{"compound": "Fe4(C2O4)(PO4)2·2H2O", "space_group": "P21/c, #14", "method": "r2SCAN+U+rVV10 shifted to the HSE06 gap", "n(0)": 1.71, "optical dielectric constant": 2.92, "n(589 nm)": 1.74, "static electronic birefringence": 0.090, "birefringence value (Δn) at λ = 589 nm": 0.103, "Abbe number Vd": 30}
{"compound": "KInSiF6", "space_group": "P312", "method": "r2SCAN shifted to the HSE06 gap", "n(0)": 1.51, "optical dielectric constant": 2.28, "n(589 nm)": 1.53, "static electronic birefringence": 0.002, "birefringence value (Δn) at λ = 589 nm": 0.001, "Abbe number Vd": 30}
{"compound": "C3H3O3N3", "space_group": "C2/c, #15", "method": "r2SCAN+rVV10 shifted to the HSE06 gap", "n(0)": 1.67, "optical dielectric constant": 2.77, "n(589 nm)": 1.69, "static electronic birefringence": 0.395, "birefringence value (Δn) at λ = 589 nm": 0.417, "Abbe number Vd": 44}
{"compound": "RbP7", "space_group": "Pbcm, #57", "method": "r2SCAN+rVV10 shifted to the HSE06 gap", "n(0)": 2.66, "optical dielectric constant": 7.06, "n(589 nm)": 2.91, "static electronic birefringence": 0.183, "birefringence value (Δn) at λ = 589 nm": 0.302, "absorption threshold for vertical transitions at α = 1 μm⁻¹ [eV]": 2.57}
{"compound": "CaNbSi2O7", "space_group": "C2", "method": "r2SCAN shifted to the HSE06 gap", "n(0)": 1.81, "optical dielectric constant": 3.28, "n(589 nm)": 1.93, "static electronic birefringence": 0.055, "birefringence value (Δn) at λ = 589 nm": 0.069, "absorption threshold for vertical transitions at α = 1 μm⁻¹ [eV]": 2.32}
{"compound": "Li4UO5", "space_group": "I4/m, #87", "method": "r2SCAN shifted to the HSE06 gap + spin-orbit coupling", "n(0)": 1.95, "optical dielectric constant": 3.80, "n(589 nm)": 1.99, "static electronic birefringence": 0.086, "birefringence value (Δn) at λ = 589 nm": 0.087, "Abbe number Vd": 30}
{"compound": "copper(II) hexafluoroantimonate", "space_group": "P-1, #2", "method": "r2SCAN+rVV10 shifted to the HSE06 gap", "n(0)": 1.47, "optical dielectric constant": 2.15, "n(589 nm)": 1.47, "static electronic birefringence": 0.019, "birefringence value (Δn) at λ = 589 nm": 0.021, "Abbe number Vd": 88}
{"compound": "Rb2CdThSe4", "space_group": "P2/m, #10", "method": "r2SCAN+rVV10 shifted to the HSE06 gap", "n(0)": 2.36, "optical dielectric constant": 5.55, "n(589 nm)": 2.54, "static electronic birefringence": 0.151, "birefringence value (Δn) at λ = 589 nm": 0.220, "absorption threshold for vertical transitions at α = 1 μm⁻¹ [eV]": 2.76}
{"compound": "C14H10CdN6Zn", "space_group": "Cccm, #66", "method": "r2SCAN+rVV10 shifted to the HSE06 gap", "n(0)": 1.62, "optical dielectric constant": 2.62, "n(589 nm)": 1.65, "static electronic birefringence": 0.160, "birefringence value (Δn) at λ = 589 nm": 0.176, "Abbe number Vd": 31}
{"compound": "TlAlTe2", "space_group": "I4/mcm, #140", "method": "r2SCAN+rVV10 shifted to the HSE06 gap", "n(0)": 3.14, "optical dielectric constant": 9.84, "n(589 nm)": 3.76, "static electronic birefringence": 0.060, "birefringence value (Δn) at λ = 589 nm": 0.082, "absorption threshold for vertical transitions at α = 1 μm⁻¹ [eV]": 1.54}
{"compound": "alpha-SnSe", "space_group": "Pnma", "method": "r2SCAN+rVV10 shifted to the HSE06 gap", "n(0)": 3.84, "optical dielectric constant": 14.7, "n(589 nm)": 5.10, "static electronic birefringence": 0.189, "birefringence value (Δn) at λ = 589 nm": 0.691, "absorption threshold for vertical transitions at α = 1 μm⁻¹ [eV]": 1.41, "experiment": "refractive index 3.8 (at 589 nm), electronic permittivity 18 (single crystal, along b, 295 K, far-infrared reflectance)"}
{"compound": "Pu2N2F", "space_group": "C2/m, #12", "method": "r2SCAN shifted to the HSE06 gap", "n(0)": 4.62, "optical dielectric constant": 21.3, "n(589 nm)": 2.16, "static electronic birefringence": 2.031, "birefringence value (Δn) at λ = 589 nm": 0.628, "absorption threshold for vertical transitions at α = 1 μm⁻¹ [eV]": 0.47}
{"compound": "CsPbGaF6", "space_group": "P312, #149", "method": "r2SCAN shifted to the HSE06 gap", "n(0)": 1.50, "optical dielectric constant": 2.25, "n(589 nm)": 1.51, "static electronic birefringence": 0.029, "birefringence value (Δn) at λ = 589 nm": 0.029, "Abbe number Vd": 48}
{"compound": "Ba3As14", "space_group": "P21/c, #14", "method": "r2SCAN+rVV10 shifted to the HSE06 gap", "n(0)": 3.23, "optical dielectric constant": 10.5, "n(589 nm)": 4.12, "static electronic birefringence": 0.161, "birefringence value (Δn) at λ = 589 nm": 0.182, "absorption threshold for vertical transitions at α = 1 μm⁻¹ [eV]": 1.84}
{"compound": "Cs2CuAuF8", "space_group": "Immm, #71", "method": "r2SCAN shifted to the HSE06 gap", "n(0)": 1.63, "optical dielectric constant": 2.65, "n(589 nm)": 1.66, "static electronic birefringence": 0.230, "birefringence value (Δn) at λ = 589 nm": 0.261, "Abbe number Vd": 29}
{"compound": "ZnIr2Se4", "space_group": "Fd-3m", "method": "r2SCAN shifted to the HSE06 gap", "n(0)": 3.30, "optical dielectric constant": 10.9, "n(589 nm)": 4.19, "absorption threshold for vertical transitions at α = 1 μm⁻¹ [eV]": 1.81, "theoretical absorption onset relative to the band gap [eV]": 0.18, "absorption threshold for vertical transitions at α = 10 μm⁻¹ [eV]": 2.15}